{"formula": "Sr2YNbO6", "sg": "P21/c, No. 14", "xc": "DFT-PBE", "atomic volume [Å^3/atom]": 14.3, "measured": "volume 14.05 Å³/atom (293 K, diffraction)"}
{"formula": "Ba3Fe2O5", "sg": "Immm, No. 71", "xc": "r2SCAN+U", "atomic volume [Å^3/atom]": 16.9}
{"formula": "GdRh2Si2", "sg": "I4/mmm, No. 139", "xc": "r2SCAN+rVV10", "atomic volume [Å^3/atom]": 16.3}
{"formula": "Y2BiO2", "sg": "I4/mmm", "xc": "DFT-PBE", "atomic volume [Å^3/atom]": 20.5}
{"formula": "CsCr3Te3", "sg": "P63/m, No. 176", "xc": "r2SCAN+rVV10", "atomic volume [Å^3/atom]": 29.4}
{"formula": "LiCrVTe3", "sg": "R-3, No. 148", "xc": "r2SCAN+rVV10", "atomic volume [Å^3/atom]": 22.8}
{"formula": "KYGeS4", "sg": "P21/m", "xc": "r2SCAN+rVV10", "atomic volume [Å^3/atom]": 24.7}
{"formula": "Ag2PS3", "sg": "P-1, No. 2", "xc": "r2SCAN+D4", "atomic volume [Å^3/atom]": 20.8, "measured": "Ag2PS3 (P212121): volume 20.21 Å³/atom (diffraction)"}
{"formula": "Sc2As", "sg": "I4/mmm, No. 139", "xc": "DFT-PBE", "atomic volume [Å^3/atom]": 20.0}
{"formula": "Na4Co5S10", "sg": "C2/m", "xc": "DFT (r2SCAN)", "atomic volume [Å^3/atom]": 16.8}
{"formula": "KBa3Ag4O8", "sg": "I4/mmm, No. 139", "xc": "DFT (r2SCAN)", "atomic volume [Å^3/atom]": 16.5}
{"formula": "ZrPd3", "sg": "R-3m", "xc": "DFT (r2SCAN)", "atomic volume [Å^3/atom]": 16.0, "measured": "ZrPd3 (P63/mmc): volume 15.74 Å³/atom (diffraction)"}
{"formula": "BeB4ON4", "sg": "R3m, No. 160", "xc": "DFT (r2SCAN)", "atomic volume [Å^3/atom]": 6.1}
{"formula": "Si2H5Cl3", "sg": "P21, No. 4", "xc": "r2SCAN+D4", "atomic volume [Å^3/atom]": 18.6}
{"formula": "Li4Hf4Os3", "sg": "I4/mmm, No. 139", "xc": "DFT (r2SCAN)", "atomic volume [Å^3/atom]": 18.4}
{"formula": "LiThNF2", "sg": "I41/amd, No. 141", "xc": "r2SCAN+rVV10", "atomic volume [Å^3/atom]": 13.2}
{"formula": "BiTh2O5", "sg": "C2/m, No. 12", "xc": "DFT-PBE", "atomic volume [Å^3/atom]": 16.2}
{"formula": "TiNiZn", "sg": "P63/mmc", "xc": "DFT-PBE", "atomic volume [Å^3/atom]": 13.6}
{"formula": "Fe2VO4", "sg": "R3m", "xc": "DFT (r2SCAN)", "atomic volume [Å^3/atom]": 10.5}
{"formula": "KTiBi", "sg": "P4/nmm, No. 129", "xc": "DFT-PBE", "atomic volume [Å^3/atom]": 31.9}
{"formula": "Ti2Co2GeSb", "sg": "I-42d, No. 122", "xc": "DFT-PBE", "atomic volume [Å^3/atom]": 16.2}
{"formula": "CsRbSc2I6", "sg": "P63/mmc, No. 194", "xc": "r2SCAN+rVV10", "atomic volume [Å^3/atom]": 39.6}
{"formula": "AlVO3", "sg": "R-3", "xc": "r2SCAN+U", "atomic volume [Å^3/atom]": 9.3}
{"formula": "Sr5Ni3O12", "sg": "P-1, No. 2", "xc": "r2SCAN+U", "atomic volume [Å^3/atom]": 13.2}
{"formula": "KAlH4", "sg": "C2/c, No. 15", "xc": "hybrid DFT (HSE06)", "atomic volume [Å^3/atom]": 15.2, "measured": "KAlH4 (I41/a): volume 15.62 Å³/atom (diffraction)"}
{"formula": "LiMgP", "sg": "R-3m, No. 166", "xc": "LAK", "atomic volume [Å^3/atom]": 18.0}
{"formula": "scheelite-type SrZnF4", "xc": "r2SCAN0", "atomic volume [Å^3/atom]": 14.2, "measured": "volume 14.42 Å³/atom (diffraction)"}
{"formula": "K3NiS3", "sg": "C2/m, No. 12", "xc": "DFT (r2SCAN)", "atomic volume [Å^3/atom]": 27.6}
{"formula": "CsMgBi", "sg": "P63/mmc, No. 194", "xc": "DFT-PBE", "atomic volume [Å^3/atom]": 44.6}
{"formula": "Al5Hf3O9N3", "sg": "I213, No. 199", "xc": "hybrid DFT (HSE06)", "atomic volume [Å^3/atom]": 10.2}
{"formula": "NaTiH4", "sg": "P-6", "xc": "DFT (r2SCAN)", "atomic volume [Å^3/atom]": 8.1}
{"formula": "Li6CoO4", "sg": "P42/nmc, No. 137", "xc": "DFT (r2SCAN)", "atomic volume [Å^3/atom]": 8.8}